Computed values

Calculations on CaAuSb (space group P6<sub>3</sub>mc, hexagonal) (under biaxial strain of +0.8% in the (10-10) plane) with r2SCAN-L yield a volume per atom of 25.4 Å³/atom. In the lab, unstrained CaAuSb (P63/mmc) shows a volume of 23.85 Å³/atom (diffraction). Calculations on Sc<sub>4</sub>PdNi<sub>3</sub> (space group R-3m, rhombohedral) (under biaxial strain of -3% in the (0001) plane) with DFT (r2SCAN) yield a volume per atom of 15.8 Å³/atom. Calculations on NiIr<sub>2</sub>Se<sub>4</sub> (space group C2/m, monoclinic) (-2.4% strain applied along the [001] axis) with DFT-PBEsol yield a volume per atom of 17.5 Å³/atom. Calculations on RhCo<sub>2</sub>Ir<sub>9</sub> (space group P4/mmm, tetragonal) with DFT-PBEsol yield a volume per atom of 13.4 Å³/atom. Calculations on Hg<sub>3</sub>PdGa<sub>2</sub>Al<sub>3</sub> (space group P-62m, hexagonal) with DFT-PBEsol yield a volume per atom of 18.6 Å³/atom. Calculations on CrFe3 (space group Pm-3m) with MACE-MPA-0 (machine-learned potential) yield a volume per atom of 10.8 Å³/atom. Calculations on Hf<sub>4</sub>Ru<sub>3</sub>Zn (space group P4/mmm, tetragonal) (at 4 gigapascals) with MACE-MPA-0 (machine-learned potential) yield a volume per atom of 16.9 Å³/atom. Calculations on KIrS<sub>2</sub> (space group P-3m1, trigonal) with DFT (r2SCAN) yield a volume per atom of 20.3 Å³/atom. Calculations on Cs2K4I5Br (space group Amm2) with HISS+SOC yield a volume per atom of 49.1 Å³/atom. Calculations on Pb2SnNb3O9 (space group Cmmm) with DFT-PBEsol yield a volume per atom of 13.1 Å³/atom. Calculations on Sc3InTe6 (space group R3m) with rev-vdW-DF2 yield a volume per atom of 30.2 Å³/atom. Calculations on Mn<sub>5</sub>In (space group Cmmm, orthorhombic) (+2% strain applied along the [010] axis) with MACE-MPA-0 (machine-learned potential) yield a volume per atom of 13.2 Å³/atom. With rVV10, we obtain for SbBSe (space group R-3m, rhombohedral) (under biaxial strain of +3% in the (0001) plane) a volume per atom of 20.7 Å³/atom. With DFT-PBEsol, we obtain for Ti<sub>4</sub>CrN<sub>4</sub> (space group I4/m, tetragonal) (under biaxial strain of +1.2% in the (001) plane) a volume per atom of 10.0 Å³/atom. With DFT (r2SCAN), we obtain for Ti3NbCo2 (space group P4/mmm) a volume per atom of 14.4 Å³/atom. Calculations on MgCu<sub>2</sub>SiS<sub>4</sub> (space group Pmn2<sub>1</sub>, orthorhombic) with DFT (r2SCAN) yield a volume per atom of 18.6 Å³/atom. Experimentally, it has a volume of 18.83 Å³/atom (293 K, diffraction). With SOGGA, we obtain for In3Al2P2Sb3 (space group R3m) (+1.2% uniaxial strain along [1-100]) a volume per atom of 28.5 Å³/atom. With HSE06+D3(BJ), we obtain for C<sub>12</sub>H<sub>12</sub>CrO<sub>6</sub> (space group R3, rhombohedral) a volume per atom of 10.0 Å³/atom. Experimentally, it has a volume of 10.30 Å³/atom (293 K, diffraction). Calculations on Mo2SSe3 (space group Cm) (at 1 GPa) with r2SCAN+rVV10 yield a volume per atom of 20.3 Å³/atom. With GFN1-xTB (tight binding), we obtain for In<sub>2</sub>Ga<sub>2</sub>BAs<sub>5</sub> (space group I-4m2, tetragonal) a volume per atom of 22.4 Å³/atom. With rev-vdW-DF2, we obtain for KTaI<sub>6</sub> (space group C2/m, monoclinic) a volume per atom of 41.5 Å³/atom. With DFT-PBEsol, we obtain for Co2Ni3Al3 (space group Amm2) (at 5 GPa) a volume per atom of 10.9 Å³/atom. With PET-MAD-S 1.6+D3(BJ) (machine-learned potential), we obtain for Sr4As2ClBr (space group P2/m) (P2/m order with 46% unlike pairs) a volume per atom of 31.5 Å³/atom. With DFT-PBEsol, we obtain for GePb<sub>11</sub> (space group P31m, trigonal) a volume per atom of 39.3 Å³/atom.